- Hf₄N₃ (hafnium nitride) [C2/m, No. 12]: DFT (PBEsol) volume 13.0 Å³ per atom
- scheelite-type SrWO₄: rMGGAC hole mass (harmonic mean over directions) 2.557 m_e
- ZnAt₂ [I-42d, No. 122]: HISS volume 41.9 Å³ per atom
- Na₂LiCa₆N₃S₃ [C2/m, No. 12]: HSE06 hybrid DFT theoretical band gap 2.05 eV
- brookite (TiO₂): r2SCAN meta-GGA lattice constant a 5.150 Å, lattice constant b 9.195 Å, lattice constant c 5.459 Å, density 4.104 g/cm³, mean distance to the nearest neighbour 1.889 Å, shortest distance from Ti to its first shell of neighbours 1.871 Å [expt.: a = 5.138 Å (single crystal, 298 K, single-crystal X-ray diffraction, on the paper's own axes), density = 4.11 g/cm³ (brookite, typical value for natural mineral)]
- CdGeI4 [C2/m], at 8 GPa: r2SCANh theoretical band gap 2.20 eV
- intermetallic BaSrHgPb [F-43m, No. 216]: r2SCAN meta-GGA Poisson's ratio (Hill average) 0.225, longitudinal speed of sound in a polycrystal 2.765 km/s, transverse speed of sound in a polycrystal 1.647 km/s, elastic Debye temperature 164.8 K
- intermetallic Nb₂Pt [P4/nmm, No. 129]: SevenNet-l3i5 (machine-learned potential) volume 17.6 Å³ per atom
- WMo₂VSe₈ (tungsten molybdenum vanadium selenide) [P3m1, No. 156]: rVV10 volume 21.3 Å³ per atom
- MgVCl₆ (magnesium vanadium chloride) [R-3, No. 148]: GAM density of states within about 0.2 eV of the Fermi level 0.699 states/eV per atom, spin polarisation near the Fermi level 100 %, largest spin moment on one atom 1.312 μB
- C₂₀H₈O₂ [P2₁/c, No. 14]: HSE06+D3 (remark: doubtful) hole mass (harmonic mean over directions) 3.383 m_e
- intermetallic V₇Cu [I4/mmm, No. 139]: r2SCAN meta-GGA density 6.687 g/cm³, mean distance to the nearest neighbour 2.533 Å, lattice constant a 4.176 Å, lattice constant c 11.97 Å, mean distance from the Cu site to its 8 nearest neighbours 2.585 Å
- ThSi2-type YSi2 [I41/amd], +0.5% biaxial strain in the (110) plane: DFT-LDA volume 18.5 Å³ per atom [expt.: unstrained YSi2 (P6/mmm): volume = 17.71 Å³/atom (diffraction)]
- MoSnPt3Se10 [P3m1]: r2SCAN+rVV10 density of states within about 0.4 eV of the Fermi level 0.241 states/eV per atom
- intermetallic MgNbFeAl [F-43m, No. 216]: PET-OMat-S (machine-learned potential) shear modulus (Hill average) 59.97 GPa, Young's modulus (Hill average) 157.1 GPa, elastic constant C11 195.8 GPa, elastic constant C12 108.4 GPa, elastic constant C44 74.11 GPa, Poisson's ratio (Hill average) 0.310
- Zr2V2PtSe10 [P3m1], on the lattice of Zr2Sn2PtSe10: PBEsol+DMFT largest lasting moment of a d shell in the paramagnet 1.451 μB, largest instantaneous moment of a d shell 2.149 μB, mass enhancement of the quasiparticles 2.364
- C20H13Br2N [P-1]: r2SCAN+D3(BJ) (remark: doubtful: two programs disagree under rVV10) hole mass (harmonic mean over directions) 8.956 m_e
- COTe [R3m], at 2 GPa: PET-OMat-S+D3(BJ) (machine-learned potential) (remark: without LO-TO splitting) highest zone-center phonon frequency 1925 cm⁻¹
- RuB (ruthenium boride) [Immm, No. 71]: PET-MAD-S 1.6 (machine-learned potential) bulk modulus 319 GPa [expt.: RuB (P-6m2): bulk modulus = 261 GPa (powder)]
- Ta₂MnFeIr₂Al₂ [P-4m2, No. 115]: DFT (PBEsol) shear modulus (Hill average) 109.4 GPa, Young's modulus (Hill average) 286.0 GPa, elastic constant C11 403.2 GPa, elastic constant C12 150.5 GPa, elastic constant C13 188.9 GPa, elastic constant C33 364.9 GPa
- InSbTe₂ [C2/m, No. 12]: HSE06 hybrid DFT (remark: doubtful: it includes the strain energy of another functional's geometry) formation energy -0.19 eV per atom
- Nb3Co3Pt2 [Pmm2]: MACE-MPA-0 (machine-learned potential) (remark: without LO-TO splitting) highest zone-center phonon frequency 286 cm⁻¹
- P₃Cl₁₄Br [I4/m, No. 87], ε_[110] = -2%, uniaxial: HSE06 hybrid DFT volume 28.4 Å³ per atom
- MgMnSi [P4/nmm], +2.4% uniaxial strain along [001], other dimensions held: MVS density of states within about 0.2 eV of the Fermi level 0.556 states/eV per atom, spin polarisation near the Fermi level 0.11 %, largest spin moment on one atom 2.898 μB
- GdCu2Al3 [P6/mmm]: r2SCAN meta-GGA volume 16.6 Å³ per atom
- CO₂ [P4₂/mnm, No. 136]: DFT-LDA shear modulus (Hill average) 10.51 GPa, Young's modulus (Hill average) 27.08 GPa, elastic constant C11 29.47 GPa, elastic constant C12 21.77 GPa, elastic constant C13 14.61 GPa [expt.: CO2 (solid, Pa-3): Young's modulus = 13.12 GPa (80 K)]
- La₃Ag₃Sb₄ (lanthanum silver antimonide) [I-43d, No. 220], using the La₃Au₃Sb₄ cell parameters: evGW@r2SCAN theoretical band gap 0.97 eV
- tetragonal SrSnO₃ [I4/mcm, No. 140]: HSE06 hybrid DFT volume 13.2 Å³ per atom [expt.: SrSnO3 (Pnma): volume = 13.13 Å³/atom (diffraction)]
- intermetallic Ta₄Mo₃ [R3m, No. 160]: PET-OMAD-S (machine-learned potential) (remark: without LO-TO splitting) highest zone-center phonon frequency 222 cm⁻¹
- Pb2Hg2ZnTe5 [I-4m2]: B3PW91 theoretical band gap 1.31 eV
- intermetallic Ta₈Zn [I4/mmm, No. 139]: PET-OMAD-S (machine-learned potential) lowest optical phonon at the zone centre (negative if imaginary) 61.59 cm⁻¹
- Ca₃N₂ (calcium nitride) [P6₃/mmc, No. 194]: r2SCAN meta-GGA volume 19.1 Å³ per atom